DFT results

Ba1 Cu2 Mg1 [R-3m], lattice parameters set to BaMgAu2 values by DFT (PBEsol) (remark: without LO-TO splitting) => highest phonon wavenumber at q = 0 (without LO–TO splitting) 238 1/cm
Al1 S1 Si1 [R-3m], external pressure of 1 GPa by rev-vdW-DF2 (remark: without LO-TO splitting) => highest phonon wavenumber at q = 0 (without LO–TO splitting) 518 1/cm
O4 Si3 [P21/c] by rVV10 (remark: without LO-TO splitting) => highest phonon wavenumber at q = 0 (without LO–TO splitting) 852 1/cm
Al2 Ti5 [C2/m], external pressure of 6 GPa by DFT (r2SCAN) (remark: without LO-TO splitting) => highest phonon wavenumber at q = 0 (without LO–TO splitting) 351 1/cm
V2NiCu [P4/mmm] by MACE-MPA-0 (machine-learned potential) (remark: without LO-TO splitting) => highest phonon wavenumber at q = 0 (without LO–TO splitting) 233 1/cm
Fe1 I4 Li1 [I-4] by HISS (remark: not the ground state; without LO-TO splitting) => highest phonon wavenumber at q = 0 (without LO–TO splitting) 277 1/cm
zinc-blende MgSe [F-43m], +2.4% biaxial strain in the (001) plane by DFT (PBEsol) (remark: without LO-TO splitting) => highest phonon wavenumber at q = 0 (without LO–TO splitting) 270 1/cm
BaNiSn3 [I4mm], -1% biaxial strain in the (001) plane by hybrid DFT (HSE06) (remark: without LO-TO splitting) => highest phonon wavenumber at q = 0 (without LO–TO splitting) 194 1/cm
wurtzite ZnTe [P63mc], (11-20) plane strained biaxially by +1% by hybrid DFT (HSE06) (remark: without LO-TO splitting) => highest phonon wavenumber at q = 0 (without LO–TO splitting) 173 1/cm [experiment: unstrained ZnTe (zinc blende, F-43m): highest zone-centre phonon = 177 cm⁻¹ (single crystal, 300 K, off-resonance Raman)]
K1 Na1 O4 Se1 [I-4] by SevenNet-l3i5 (machine-learned potential) (remark: without LO-TO splitting) => highest phonon wavenumber at q = 0 (without LO–TO splitting) 820 1/cm
In1 K1 S1 [Pnma] by hybrid DFT (HSE06) (remark: without LO-TO splitting) => highest phonon wavenumber at q = 0 (without LO–TO splitting) 230 1/cm
Ta5 V1 [P4/mmm], -3% axial strain in the [110] direction by PET-OMat-S (machine-learned potential) (remark: without LO-TO splitting) => highest phonon wavenumber at q = 0 (without LO–TO splitting) 198 1/cm
C15 NbCo2, +2% axial strain in the [111] direction by DFT (PBEsol) (remark: without LO-TO splitting) => highest phonon wavenumber at q = 0 (without LO–TO splitting) 363 1/cm
Br1 Cl2 Ga1 [C2/m], external pressure of 6 GPa by PET-OMAD-S+D3(BJ) (machine-learned potential) (remark: without LO-TO splitting) => highest phonon wavenumber at q = 0 (without LO–TO splitting) 455 1/cm
BAl3Sb4 [R3m] by DFT (PBEsol) (remark: without LO-TO splitting) => highest phonon wavenumber at q = 0 (without LO–TO splitting) 543 1/cm
MgY3N [Pm-3m], -3% biaxial strain in the (001) plane by DFT (r2SCAN) (remark: without LO-TO splitting) => highest phonon wavenumber at q = 0 (without LO–TO splitting) 388 1/cm
WNbS3Te [P3m1] by rVV10 (remark: without LO-TO splitting) => highest phonon wavenumber at q = 0 (without LO–TO splitting) 372 1/cm
Au1 Br1 S2 [C2221] by r2SCAN+D3(BJ) (remark: without LO-TO splitting) => highest phonon wavenumber at q = 0 (without LO–TO splitting) 640 1/cm
Fe1 Ni7 [Fm-3m] by EAM (force field) (remark: without LO-TO splitting) => highest phonon wavenumber at q = 0 (without LO–TO splitting) 319 1/cm
C1 Mo2 Zr1 [Cmmm] by PET-OMat-S (machine-learned potential) (remark: without LO-TO splitting) => highest phonon wavenumber at q = 0 (without LO–TO splitting) 643 1/cm
CdZn5S4Se2 [P3m1], +2.25% shear strain between [0001] and [11-20] by DFT (PBEsol) (remark: without LO-TO splitting) => highest phonon wavenumber at q = 0 (without LO–TO splitting) 338 1/cm
Ag1 Hf1 Zn1 [P4/nmm] by PET-MAD-S 1.6 (machine-learned potential) (remark: without LO-TO splitting) => highest phonon wavenumber at q = 0 (without LO–TO splitting) 167 1/cm
ScPt2Al [P63/mmc] by PET-OMat-S (machine-learned potential) (remark: without LO-TO splitting) => highest phonon wavenumber at q = 0 (without LO–TO splitting) 315 1/cm
ZnLaAg2 [R-3m] by WC (remark: without LO-TO splitting) => highest phonon wavenumber at q = 0 (without LO–TO splitting) 190 1/cm
Al1 C1 Mo2 [R-3m] by DFT (r2SCAN) (remark: without LO-TO splitting) => highest phonon wavenumber at q = 0 (without LO–TO splitting) 629 1/cm
V2Pt3Zn [P4/mmm] by DFT (LDA) (remark: without LO-TO splitting) => highest phonon wavenumber at q = 0 (without LO–TO splitting) 319 1/cm
Bi1 Na3 S4 [I-42m] by PET-OMAD-S (machine-learned potential) (remark: without LO-TO splitting) => highest phonon wavenumber at q = 0 (without LO–TO splitting) 321 1/cm
beta1-Cu3Al, (111) plane strained biaxially by +1% by hybrid DFT (HSE06) (remark: without LO-TO splitting) => highest phonon wavenumber at q = 0 (without LO–TO splitting) 286 1/cm
Ag1 Cu1 S6 Sc2 Sn2 [Cm], +2% axial strain along [100] at fixed cross-section by DFT (r2SCAN) (remark: without LO-TO splitting) => highest phonon wavenumber at q = 0 (without LO–TO splitting) 352 1/cm
ordered In0.25Al0.25Ga0.5Te0.25Se0.75 [Cm], (100) plane strained biaxially by -0.8% by PET-MAD-S 1.6+D3(BJ) (machine-learned potential) (remark: without LO-TO splitting) => highest phonon wavenumber at q = 0 (without LO–TO splitting) 380 1/cm
Ge1 Sc1 [Cmcm], (001) plane strained biaxially by +1.6%, remaining dimensions unchanged by DFT (r2SCAN) (remark: without LO-TO splitting) => highest phonon wavenumber at q = 0 (without LO–TO splitting) 254 1/cm
Ba1 Bi1 Nb1 O6 [P312] by DFT (PBEsol) (remark: without LO-TO splitting) => highest phonon wavenumber at q = 0 (without LO–TO splitting) 674 1/cm